According to r2SCAN+SOC, monoclinic TiHf2S6 (space group C2/m, no. 12) (remark: The undoped crystal's own electrons and holes change the coefficient by 10 μV/K or more up to 10¹⁸ per cm³ at 600 K and up to 10¹⁹ at 900 K, and the second set's often at heavier doping and lower temperature too. Those values hang on the gap, and on giving electrons and holes the same relaxation time. r2SCAN usually makes a gap too narrow. HSE06 gives these bands a gap of 1.28 eV) has a undoped Seebeck coefficient (third, 300 K) of 751 μV/K. At the DFT (r2SCAN) level, tetragonal Zn9Pt2Ca (space group I4_1/amd, no. 141) shows a field gradient Vzz (Pt) of 12.4 ×10²¹ V/m² and a field gradient's asymmetry (Pt) of 0.73. According to r2SCAN+SOC, trigonal Ni7Fe2 (space group P-31m, no. 162) has a magnetic anisotropy constant of 0.60 MJ/m³, a magnetic anisotropy energy of 0.041 meV per magnetic atom, a magnetic anisotropy field of 1.2 T, a magnetic hardness parameter of 0.68 and a bound on the energy product of 327 kJ/m³. According to r2SCAN with HSE06 band edges, W_{Ta} in hexagonal Ta2Sr4O9 (space group P6_3/m, no. 176) has a transition level above valence band (+1/0) of 4.25 eV, a transition level below conduction band (+1/0) of 1.64 eV, a transition level above valence band (0/-1) of 4.79 eV, a transition level below conduction band (0/-1) of 1.10 eV, a transition level above valence band (-1/-2) of 5.24 eV and a transition level below conduction band (-1/-2) of 0.65 eV. At the r2SCAN+SOC level, tetragonal InMnCl2F (space group P4/mmm, no. 123) shows an orbital moments (spins along c, Mn) of 0.004 μB and an orbital moments (spins along a, Mn) of 0.003 μB. According to r2SCAN+rVV10, CsLiCuBr4 (space group P-1) has a magnetic moment of 0.00 μB per atom. According to r2SCAN+SOC, tetragonal Pt3MnSr2Si4 (space group P-4m2, no. 115) has an orbital moments (spins along c, Mn) of 0.003 μB and an orbital moments (spins along a, Mn) of 0.009 μB. At the DFT (r2SCAN) level, tetragonal IrNaAs (space group P4/nmm, no. 129) shows a quadrupole coupling size (Ir) of 99.3 MHz and a highest NQR line (Ir) of 49.6 MHz. According to r2SCAN+rVV10, BaTiO3(100) [P4mm]/ZnAl2Se4(100) [I-4] has a work of separation of 0.30 J/m², a shortest distance across of 2.81 Å and an interface dipole of 0.88 eV. According to r2SCAN+SOC, tetragonal FeCr8 (space group I4/mmm, no. 139) has a magnetic anisotropy constant of -0.055 MJ/m³ and a magnetic anisotropy energy of -0.0049 meV per magnetic atom. According to r2SCAN with HSE06 band edges, Cl_{O} in orthorhombic Ga6Ba2O11 (space group Pnnm, no. 58) (4g (0.06, 0.3, 0), in the defect's most favourable growth limit) (remark: further charges may be stable) has a formation energy with Fermi level at valence band top (charge +1) of -1.15 eV. At the DFT (r2SCAN) level, hexagonal Pd3Ni2La (space group P6/mmm, no. 191) shows a spin wave stiffness of 944 meV Å² and an exchange stiffness of 5.0 pJ/m. At the DFT (r2SCAN) level, triclinic Ti2O9P2 (space group P-1, no. 2) (temp. 300 K) shows a median lifetime (heat carriers along the best direction) of 5.9 ps. At the r2SCAN+SOC level, La2FeAl4Ge2 (space group I4/mmm) shows a magnetic anisotropy constant of -0.11 MJ/m³ and a magnetic anisotropy energy of -0.13 meV per magnetic atom. According to DFT (r2SCAN), a GaN channel with an amorphous Sc0.9Ti0.1O1.55 dielectric (remark: a learned potential made the glass) has an insulator density of 3.696 g/cm³ and an insulator's optical permittivity of 4.260. According to hybrid DFT (HSE06), monoclinic Cu2Ag2AsO6 (space group C2/m, no. 12) has a sizes of the largest moments within atomic spheres (Cu) of 0.99 μB and a sizes of the largest moments within atomic spheres (O) of 0.23 μB. According to DFT (r2SCAN), a GaN channel with an amorphous Sc0.7Mg0.3O0.82N0.35 dielectric (remark: a learned potential made the glass) has an insulator density of 3.471 g/cm³ and an insulator's optical permittivity of 4.699. At the DFT (r2SCAN) level, HfZrAu2Ga2 (space group P-6m2) shows a field gradient Vzz (Au) of 4.71 ×10²¹ V/m², a field gradient's asymmetry (Au) of 0.00, a quadrupole coupling size (Au) of 62.3 MHz and a highest NQR line (Au) of 31.1 MHz. At the r2SCAN with HSE06 band edges level, W vacancy in Tb3WO6(BO3) (space group P63) (in the growth that favours it most) (remark: further charges may be stable) shows a formation energy with Fermi level at valence band top (charge +4) of 1.47 eV, a formation energy with Fermi level at valence band top (charge +3) of 2.10 eV, a formation energy with Fermi level at valence band top (charge +2) of 4.18 eV, a formation energy with Fermi level at valence band top (charge +1) of 5.67 eV, a formation energy with Fermi level at valence band top (charge 0) of 7.33 eV and a formation energy with Fermi level at valence band top (charge -1) of 9.21 eV. In the lab, Mo2FeRbO8 (P-3m1) shows a = 5.69, c = 7.48 Å. At the DFT (LDA) level, trigonal Mo2FeRbO8 (space group P-3m1, no. 164) shows a lattice constant a of 5.492 Å and a lattice constant c of 7.082 Å. At the r2SCAN+SOC level, rhombohedral NiCo3Hf4 (space group R-3m, no. 166) shows a magnetic anisotropy constant of 0.91 MJ/m³ and a magnetic anisotropy energy of 0.18 meV per magnetic atom. According to HSE06+SOC, electrons in monoclinic Al3Mo (space group C2/m, no. 12) has a highest power factor over relaxation time (with a coefficient of at least 100 microvolt per K, 600 K) of 9.2 ×10¹⁰ W/(m K² s). According to DFT (r2SCAN), the 197Au Mössbauer spectrum of Pd3AuP8 (space group R-3) has a quadrupole splitting (Au) of -0.10 mm/s, a field gradient Vzz (Au) of -0.95 ×10²¹ V/m² and a field gradient's asymmetry (Au) of 0.00. According to DFT (r2SCAN), monoclinic Zn4Mg5Ba2 (space group C2/m, no. 12) has an elastic constant (C44) of 13.7 GPa, an elastic constant (C15) of -0.1 GPa, an elastic constant (C25) of -0.7 GPa and an elastic constant (C35) of 1.9 GPa.